First-principles data

crystal; space group; system; theory; remark; magnetization M [μ_B/atom]; measured
TiAl3N4; P-43m; -; WC; -; 0.01; -
Nb4Ni2O13Rb2; C2/m, #12; -; DFT-r2SCAN; -; 0.19; -
Co2Ge; Pnma, #62; under uniaxial strain of -2.25% in the [100] direction; DFT-PBE; -; 0.38; -
InO4V2; Fd-3m, #227; fixed V2AlO4 cell; DFT-PBEsol; -; 0.37; -
Br4FeMn; -; two-dimensional structure; RPBE; -; 1.50; -
FeNi; R-3m, #166; -; vdW-DF2; -; 1.68; Fe0.5Ni0.5 (alloy, Fm-3m): saturation moment per atom = 1.65 μB (magnetisation)
AlGd3MnS7; P6_3, #173; -; PBE+U; -; 0.00; -
CrAl2N3; Pmmn; -; revPBE; not the ground state; 0.43; -
GaNNi3; Pm-3m, #221; fixed Mn3GaN cell; DFT-r2SCAN; -; 0.00; -
O8Ti2VW; Pmmm, #47; under uniaxial strain of -1.5% in the [100] direction; PW91; -; 0.16; -
BiMn2SbYb; P3m1, #156; under uniaxial strain of -0.8% in the [0001] direction; DFT-PBEsol; 4f moments left out; 0.00; -
Co4Fe; I4/mmm, #139; under uniaxial strain of -1% in the [100] direction; DFT (LDA); -; 1.72; unstrained Fe0.2Co0.8 (alloy): saturation moment per atom = 1.95 μB
CoCuPt; I4mm, #107; fixed CoNiCu cell; LAK; -; 0.71; -
Co2Ni2Pt; R-3m, #166; +0.8% (0001) biaxial strain; DFT-PBE; -; 1.03; -
ZnMnTe2; P-3m1; -; DFT (LDA); not the ground state; 1.16; -
Co2EuSi2; I4/mmm, #139; -; LDA (VWN); -; 1.36; -
NiAs-type MnSe; -; -; DFT-HSE06; -; 0.00; -
PtSe6SnV; P3m1, #156; +2% (0001) biaxial strain; DFT-r2SCAN; -; 0.15; -
HfO4V; Cmmm, #65; +1.5% (001) biaxial strain; DFT-PBEsol; -; 0.17; -
As17Eu6Li6; I-43m, #217; -; PBE+U; -; 1.43; -
Fe2PtRu; P4/mmm, #123; +1% (001) biaxial strain; DFT-r2SCAN; -; 0.00; -
CoFe2Ni; P4/mmm, #123; fixed CoPd2Ni cell; BLYP; -; 1.98; -
Fe2MgO4; I4_1/amd, #141; -; DFT-r2SCAN; -; 0.00; Fe2MgO4 (spinel, Fd-3m): saturation moment per atom = 0.157 μB (extrapolated to 0 K)
Mn3Co6Zn2Sb; P-3m1; -; DFT-PBE; -; 1.06; -
GeNi2Ru; Fm-3m, #225; fixed RuNi2Sn cell; RPBE; -; 0.45; -
CoOSeZn; P3m1, #156; -; DFT-PBEsol; -; 0.70; -
HfMo2ReS8; P3m1; -4.5% uniaxial strain along [0001]; MS2; -; 0.02; -
Ce2S5Sn; Pbam, #55; (100)-plane biaxial strain: +1%, cell clamped out of plane; DFT (LDA); -; 0.17; -
BaSrFeBiSe6; F-43m; -; SCAN; -; 0.42; -
BaCrSb2; I4/mmm, #139; under uniaxial strain of +1.6% in the [001] direction; DFT-PBE; -; 0.00; -
CrNb2O7Rb; Pmc2_1, #26; -; DFT-r2SCAN; -; 0.27; -
CoNiPdPt; Pmmm, #47; -; LDA (VWN); -; 0.86; -